Simulation summary

Compound & Symmetry & Case & experiment & Theory & Remark & Result \\
\hline
HfTaCN & No. 25 & - & - & revTPSS & doubtful: it includes the strain energy of another functional's geometry & energy relative to the P3m1 ordering with 25% unlike pairs 6.007 meV/atom \\
TaNb2VO10 & No. 38 & - & - & r2SCAN & doubtful & hole eff. mass (directional harmonic avg.) 2.592 m_e \\
cotunnite-type CaH2 & No. 62 & [001]–[100] shear strain: +2.25% & - & PBE0@PBE & - & calculated band gap 4.87 eV \\
WSe2 & - & freestanding sheet & - & PBE0@PBE & - & E_vac − E_CBM 2.82 eV \\
Ti7Co6B8 & No. 175 & - & - & PBE & - & magnetic moment per atom 0.00 Bohr magnetons per atom \\
Zr3CN & No. 148 & uniaxial strain ε = +1.6% along [0001] & - & PET-MAD-S 1.6 (machine-learned potential) & - & strain energy per atom 2.997 meV/atom; uniaxial stress σ (positive in tension) 4.075 GPa \\
P2O5 & Fdd2 & - & - & LDA & - & hole eff. mass (directional harmonic avg.) 5.010 m_e \\
PbSn4S5 & No. 139 & uniaxial strain ε = +2% along [001] & - & PBEsol & - & strain energy per atom 3.916 meV/atom; uniaxial stress σ (positive in tension) 2.540 GPa \\
Li4H4SeSO10 & P1 & +1% uniaxial strain along [100] & - & PBEsol & - & distance from lithium to the furthest atom in its first coordination sphere 1.990 angstrom; average strain perpendicular to the loading direction -0.239 % \\
GeBiSbS4 & No. 119 & at 2 gigapascals & - & PBE & - & calculated band gap 0.00 eV \\
rock salt GaN & No. 225 & - & GaN (P63mc): Poisson's ratio 0.23 (biaxial strain, survey of literature data, x-ray lattice strain), longitudinal speed of sound 7.799 km/s (single crystal, average of measured single-crystal elastic constants), transverse speed of sound 4.444 km/s (single crystal, average of measured single-crystal elastic constants), Debye temperature 653 K (single crystal, from elastic constants, average of measured single-crystal elastic constants) & LDA & - & Poisson's ratio (Voigt–Reuss–Hill average) 0.224; longitudinal sound velocity vl (polycrystalline) 8.297 km/s; polycrystalline transverse sound velocity 4.951 km/s; Debye temperature (elastic) 775.3 K \\
Cs2AgCuO2 & No. 12 & - & - & r2SCAN & - & atomic volume 28.0 Å3/atom \\
Al2PSb & No. 115 & - & - & PBE+D4 & - & B0 68 GPa \\
Ge4Si5C5 & No. 8 & -3.6% [100] uniaxial strain, lateral dimensions fixed & - & r2SCAN & - & average nearest-neighbor distance ⟨dNN⟩ 1.899 angstrom; shortest Si nearest-neighbour distance 1.907 angstrom; distance from silicon to the furthest atom in its first coordination sphere 2.291 angstrom \\
C15 ScAl2 & Fd-3m & - & - & PBE & without LO-TO splitting & highest optical phonon frequency at Γ 460 cm-1 \\
Ti9Nb & No. 187 & uniaxial strain ε = +3% along [0001] & - & r2SCAN & - & a 2.904 angstrom; lattice parameter c 24.16 angstrom; ρ 4.928 g/cm3; average nearest-neighbor distance ⟨dNN⟩ 2.896 angstrom; shortest Nb nearest-neighbour distance 2.904 angstrom; distance from niobium to the furthest atom in its first coordination sphere 3.031 angstrom \\
SnWO5 & Cc & - & - & PBEsol & doubtful & hole eff. mass (directional harmonic avg.) 5.877 m_e \\
Tl2Ga2S3Te & - & freestanding sheet & - & PBE & - & average nearest-neighbor distance ⟨dNN⟩ 2.493 angstrom; vertical distance between the top and bottom atoms 5.750 angstrom; a 3.944 angstrom; b 13.70 angstrom \\
B2 HfCo & No. 221 & - & - & LDA & not the ground state & density of states within about 0.2 eV of the Fermi energy 1.009 states/eV per atom; Fermi-surface average of vF 4.382 10⁵ m/s; Hill shear modulus 50.87 GPa; Young's modulus (Voigt–Reuss–Hill average) 140.4 GPa; C11 257.4 GPa; C12 163.0 GPa \\
zircon (ZrSiO4) & - & (001)-plane biaxial strain: +0.75% & unstrained ZrSiO4 (I41/amd): volume 10.94 Å³/atom (diffraction) & PET-OMat-S (machine-learned potential) & - & atomic volume 11.3 Å3/atom \\
LaFeO3 & No. 221 & at 3 gigapascals & LaFeO3 (Pnma) at ambient pressure: volume 12.11 Å³/atom (diffraction) & PBEsol & - & atomic volume 10.9 Å3/atom \\
BaTiO3 & Amm2 & -1.6% biaxial strain in the (001) plane & unstrained BaTiO3 (Amm2): volume 12.87 Å³/atom (diffraction) & PET-MAD-S 1.6 (machine-learned potential) & - & atomic volume 12.7 Å3/atom \\
TiTaRu2 & No. 225 & - & - & PBEsol & doubtful & density of states within about 0.2 eV of the Fermi energy 0.862 states/eV per atom \\
Cd2GaTaP4 & No. 25 & - & - & PET-OMat-S (machine-learned potential) & - & wavenumber of the lowest-lying optical phonon at the Brillouin zone centre (negative if imaginary) 40.27 cm-1 \\